DFT (PBEsol) gives ordered In0.75Ga0.25Sb0.5P0.5 (Amm2) a ΔHf of -0.09 eV/atom. DFT (PBEsol) gives CdSnSb2 (P3m1) a lattice parameter along the a axis of 4.606 Å, a c lattice constant of 7.489 Å, a density of 5.727 g/cc, a mean nearest-neighbor separation of 2.786 Å and a closest atom–atom distance of 2.728 Å. r2SCAN meta-GGA predicts that a (001) film of Na3PS4 (about 14 Å thick (on the ordered crystal's own axes)) has an electron affinity (EA) of 3.15 eV. SevenNet-0 (machine-learned potential) predicts that TiMoC (P3m1) has a single-crystal elastic constant C44 of 82.36 GPa, a Poisson's ratio νH in the Hill approximation of 0.304, an aggregate compressional wave velocity VP of 6.943 km/s, a shear sound speed (polycrystalline) of 3.682 km/s and a Debye temperature from elastic constants of 523.3 K. MACE-MPA-0 (machine-learned potential) gives cadmium replacing indium in a sheet of ordered In0.5Ga0.5S0.5Se0.5 (substituted fraction x = 1/9) an energy of substitution of 0.41 eV. DFT (PBE) predicts that fcc Co has a near-Fermi-level density of states (DOS, window half-width ≈ 0.4 eV) of 1.142 states/eV per atom, an electron spin polarization in an energy window around EF of -69.08 %, a max. atomic spin moment ms of 1.630 Bohr magnetons, an orientationally averaged unscreened plasma frequency of 7.405 eV and a direction-averaged ρλ of 4.573 10⁻¹⁶ Ω m². Experimentally, Co (P63/mmc) has a plasma energy of 3.97 eV (Drude fit by eye to infrared optical constants) and a product of resistivity and mean free path of 12.2 10⁻¹⁶ Ω m² (film, by Fuchs' model, Fuchs-Sondheimer fit of resistivity against thickness). Experimentally, Co (cubic close-packed (fcc), nanocrystalline, Fm-3m) has an ordered moment of 1.8 μB (film, 21.6 nm, for Co, 300 K, SQUID magnetometry). MACE-MPA-0 (machine-learned potential) gives RhCo3Ni (Imm2) a ΔHf of 0.04 eV/atom. DFT (PBEsol) gives Ba2Sr2BiSb (Imm2) a ΔHf of -0.83 eV/atom. DFT (PBEsol) predicts that ordered LaMg2.5Cd1.5 (C222) has a density of 4.812 g/cc, a mean nearest-neighbor separation of 2.949 Å, a lattice parameter along the a axis of 6.236 Å, a cell parameter along the b axis of 12.94 Å, a c lattice constant of 6.301 Å and a mean Cd–neighbor distance (5 nearest neighbors) of 2.901 Å. DFT (PBEsol) predicts that BaSrZrSnO6 (F-43m) has a calculated bandgap of 4.50 eV. r2SCAN meta-GGA predicts that the (010) facet of SnS (Pnma) (film 4.0 angstroms in thickness) (remark: doubtful: it includes the strain energy of another functional's geometry) has a specific surface energy of 0.26 J m-2. EAM (force field) predicts that the (0001) surface of W3Mo (R-3m) (5.5 Å film) has a specific surface energy of 3.17 J m-2.